## PtAl7F24 in C2/m, no. 12
r2SCAN meta-GGA results
volume: 11.8 Å³/atom

## YScWN4 in Pnma, no. 62
r2SCAN meta-GGA results
volume: 14.3 Å³/atom

## K13Sc24S40 in P3m1
r2SCAN+rVV10 results
volume: 22.5 Å³/atom

## K5Bi6Te12 in R-3m
r2SCAN+rVV10 results
volume: 36.1 Å³/atom

## Co4Ge3As in Pm, no. 6, non-spin-polarized
r2SCAN meta-GGA results
volume: 12.9 Å³/atom

## Ti3Re2In2 in I4/mmm, no. 139
r2SCAN meta-GGA results
volume: 17.9 Å³/atom

## Ba3SnTe5 in P63
r2SCAN+rVV10 results
volume: 38.1 Å³/atom

## YCuSeS in Pnma, no. 62
r2SCAN meta-GGA results
volume: 22.1 Å³/atom

## Zr6C5N in C2/m, no. 12
r2SCAN meta-GGA results
volume: 12.9 Å³/atom

## Y5Ag2Sb2 in Cmce, no. 64
r2SCAN+rVV10 results
volume: 27.1 Å³/atom

## Bi2MgS4 in Pnma, no. 62
r2SCAN meta-GGA results
volume: 26.7 Å³/atom

## TlInCl2 in P4mm, no. 99
r2SCAN+rVV10 results
volume: 27.8 Å³/atom

## Be2InTaN4 in I-42m, no. 121
r2SCAN+rVV10 results
volume: 11.0 Å³/atom

## magnesium metaborate (MgB2O4) in I-4, no. 82
HSE06 hybrid DFT results
volume: 8.2 Å³/atom

## La3YMg2Te2Se6 in P2_1/c, no. 14
r2SCAN meta-GGA results
volume: 31.2 Å³/atom

## CsPd15B2S2 in C2, no. 5
r2SCAN meta-GGA results
volume: 17.5 Å³/atom

## TlNd4Te3 in I4/mmm, no. 139
r2SCAN+rVV10 results
volume: 31.9 Å³/atom

## Ga3AlTa2Sb2O16 in P1
r2SCAN meta-GGA results
volume: 10.7 Å³/atom

## SiTeSe in P2_1/c, no. 14
r2SCAN+D4 results
volume: 31.2 Å³/atom

## La2WN3 in Immm, no. 71
r2SCAN meta-GGA results
volume: 16.0 Å³/atom

## Tl2Ga2Se3S in C2/c, no. 15
r2SCAN meta-GGA results
volume: 27.9 Å³/atom

## cupric nitrate (Cu(NO3)2) in P2_1/c, no. 14
r2SCAN+U+rVV10 results
volume: 12.0 Å³/atom
lab value: Cu(NO3)2 (Pmn21): volume = 12.92 Å³/atom (diffraction)

## La3Ni2B2N3 in I4/mmm
r2SCAN+rVV10 results
volume: 14.0 Å³/atom
lab value: volume = 14.38 Å³/atom (diffraction)

## RaB2O4 in Pnnm, no. 58
r2SCAN+rVV10 results
volume: 12.4 Å³/atom

## Pr2O2Te in I4/mmm
r2SCAN meta-GGA results
volume: 21.9 Å³/atom
lab value: volume = 21.16 Å³/atom (diffraction)

## La3N2F2 in R-3m, no. 166
r2SCAN+D4 results
volume: 17.9 Å³/atom

## Sr2PrSbO6 in P2_1/c, no. 14
r2SCAN meta-GGA results
volume: 15.0 Å³/atom

## FeNi15Zn4 in P-1, no. 2
r2SCAN meta-GGA results
volume: 11.1 Å³/atom

## Pd5ZnI in P4/mmm, no. 123
DFT (PBEsol) results
volume: 16.7 Å³/atom

## Re3B4 in P6_3/mmc, no. 194
r2SCAN meta-GGA results
volume: 9.9 Å³/atom

## LaC4 in C2/m, no. 12
r2SCAN+rVV10 results
volume: 12.6 Å³/atom

## MgNi7Ti4O16 in R-3m
HSE06 hybrid DFT results
volume: 10.3 Å³/atom